Simulation summary

Task: estimate the HSEsol result for substitutional zinc on the cadmium site (Zn_Cd) (site 1 of 2) in MgCdTe2 (space group Cm) (site fraction 1/12).
Answer: calculated widest gap near the Fermi level 2.390 eV and calculated gap between filled and empty levels 2.390 eV

Task: estimate the HSE12 result for substitutional zirconium on the molybdenum site (Zr_Mo) in α-molybdenum(VI) oxide (25% Zr-doped).
Answer: calculated widest gap near the Fermi level 2.363 eV and calculated gap between filled and empty levels 2.363 eV
Experimentally, undoped MoO3 (orthorhombic alpha-MoO3, Pnma) has a band gap of 3.2 eV.

Q: What does HSE06 give for substitutional chlorine on the silicon site (Cl_Si) (site 1 of 3) in orthorhombic barium disilicide (6.25% Cl-doped)?
A: The calculated widest gap near the Fermi level is 0.524 eV, the calculated gap between filled and empty levels is 0.524 eV, the net spin moment of the cell is 1 μB and the largest spin moment on one atom is 0.121 μB.
In the lab, undoped BaSi2 (Pnma) shows a band gap of 1.3 eV.

Q: What does r2SCAN+D4 give for NaH3N2C2O3 (space group P21/m) (remark: doubtful)?
A: The calculated widest gap near the Fermi level is 2.664 eV.

Task: estimate the r2SCANh result for ZnAl4GeN6 (space group Cm).
Answer: calculated widest gap near the Fermi level 4.245 eV and calculated gap between filled and empty levels 4.245 eV

Q: What does r2SCAN+SOC give for the neutral lithium interstitial (Li_i) in SnSiO3 (space group R-3) (30-atom supercell)?
A: The calculated widest gap near the Fermi level is 2.203 eV and the calculated gap between filled and empty levels is 0.000 eV.

Task: estimate the r2SCAN0 result for Al2B6N5P3 (space group P3m1).
Answer: calculated widest gap near the Fermi level 1.728 eV and calculated gap between filled and empty levels 1.728 eV

Task: estimate the HSE06 result for substitutional sulfur on the arsenic site (S_As) (site 1 of 4) in InAl5P2As4 (space group P1) (site fraction 1/8).
Answer: calculated widest gap near the Fermi level 2.017 eV and calculated gap between filled and empty levels 0.000 eV